First-principles data

formula & symmetry & system & observed & theory & result \\
\hline
rock salt potassium bromide & Fm-3m & geometry from r2SCAN plus rVV10 nonlocal correlation & band gap = 7.4 eV & G0W0@HSE06 & theoretical band gap 7.71 eV \\
cotunnite-type barium hydride & - & - & volume = 18.54 Å³/atom (diffraction) & r²SCAN+D3 & volume 18.2 Å³/atom \\
eta-Sn4Au & Ccce & - & a = 6.516 Å (298 K, Bond X-ray diffractometry, on the paper's own axes) & optB86b-vdW & lattice constant a 6.599 Å; lattice constant b 11.813 Å; lattice constant c 6.574 Å \\
olivine-type Mg2GeSe4 & - & using the r²SCAN-relaxed structure & band gap = 2.02 eV (orthorhombic, single crystal) & G0W0@r²SCAN & theoretical band gap 3.03 eV \\